Simulation summary

Calculations on Gd3HCO2 (R-3m) with r²SCAN (remark: the magnetic order is undecided) yield a net spin moment of 0.00 μB/atom.
With r²SCAN+rVV10, we obtain for Ti2HfN3Cl3 (Pmmn) a B_0 of 48 GPa.
Calculations on MnNi2NaO6 (C2) with r²SCAN+U yield a maximum local moment m_max of 2.59 μB, a μ_0M of 0.00 T and a magnetic energy difference ΔE = E_other − E_FM (lowest-energy other order) of -13 meV per magnetic atom.
With r²SCAN+rVV10, we obtain for RbNiSe2H (P21/m) a density of 4.19 g/cc, a decomposition energy (negative if stable) of 88 meV atom⁻¹ and an E_coh of 3.25 eV atom⁻¹.
Calculations on Sr2C4O4N4 (P1) with r²SCAN+rVV10 yield a density of 3.37 g/cc, a decomposition energy (negative if stable) of 67 meV atom⁻¹ and an E_coh of 6.01 eV atom⁻¹.
Calculations on Ti3LiC2 (P63/mmc) with r²SCAN yield a shear modulus μ of 44 GPa and an elastic modulus of 112 GPa.
With r²SCAN, we obtain for W4Re2C5 (R-3m) a ΔH_f of -0.10 eV atom⁻¹.
With r²SCAN, we obtain for Ni2Lu3 (R-3) a ΔH_f of -0.36 eV atom⁻¹.
Calculations on OsSc3C4 (Immm) with GGA-PBE yield a shear modulus μ of 118.6 GPa and an elastic modulus of 295 GPa.
With r²SCAN, we obtain for MnSe (P4/nmm) a density of 4.49 g/cc, a decomposition energy (negative if stable) of 35 meV atom⁻¹ and an E_coh of 3.78 eV atom⁻¹. Experimentally, MnSe (Fm-3m) has a density of 5.55 g/cm³ (288 K) and a cohesive energy of 3.52 eV per atom (heats of formation).
Calculations on RaPbSe2 (Fm-3m) with optB86b-vdW yield a ΔH_f of -1.15 eV atom⁻¹.
Calculations on OsO2F (C2) with r²SCAN+rVV10 yield a volume of 11.7 Å3/atom.
Calculations on Fe2Ga (P63/mmc) with GGA-PBE yield a density of 8.04 g/cc, a decomposition energy (negative if stable) of 94 meV atom⁻¹, an E_coh of 4.20 eV atom⁻¹ and a Fermi-level density of states of 0.92 per eV per atom.
With r²SCAN, we obtain for Ni12EuB6 (R-3m) a volume of 10.0 Å3/atom. When it is measured, the volume is 10.27 Å³/atom (diffraction).
With r²SCAN, we obtain for Al3Zn5Mn8 (Pm-3m) a net spin moment of 1.76 μB/atom.
Calculations on Cd4Zr2O (P-3m1) with r²SCAN yield a B_0 of 83 GPa.
With r²SCAN, we obtain for α-AlF3 (R-3c) a density of 3.25 g/cc, a decomposition energy (negative if stable) of -3834 meV atom⁻¹ and an E_coh of 5.43 eV atom⁻¹. In the lab, AlF3 (R-3c) shows a density of 3.1 g/cm³ (trigonal) and a cohesive energy of 510 kcal/mol, or 5.53 eV per atom (298 K).
With r²SCAN+rVV10, we obtain for Th2SbN2 (I4/mmm) a density of 9.07 g/cc, a decomposition energy (negative if stable) of -28 meV atom⁻¹, an E_coh of 6.79 eV atom⁻¹ and a Fermi-level density of states of 0.18 per eV per atom. In the lab, it shows a density of 9.17 g/cm³ (U2N2Sb type, X-ray density).
With r²SCAN, we obtain for KRuWO6 (Pmmm) a maximum local moment m_max of 1.12 μB, a μ_0M of 0.00 T and a magnetic energy difference ΔE = E_other − E_FM (lowest-energy other order) of -253.6 meV per magnetic atom.
Calculations on alpha-CrO2H (R3m) with r²SCAN+U yield a net spin moment of 0.00 μB/atom.
Calculations on Cl2O4 (P21/m) with r²SCAN+D4 yield a ΔH_f of 0.15 eV atom⁻¹.
Calculations on CsIrP2O8 (C2/m) with r²SCAN yield a maximum local moment m_max of 0.71 μB, a μ_0M of 0.00 T and a magnetic energy difference ΔE = E_other − E_FM (lowest-energy other order) of -75 meV per magnetic atom.
With r²SCAN, we obtain for MnThN3 (Pm-3m) a maximum local moment m_max of 2.16 μB and a magnitude of the spin polarisation P at the Fermi energy of 0.0 %.
With GGA-PBE, we obtain for LaNaTe2 (Fd-3m) a ΔH_f of -1.41 eV atom⁻¹.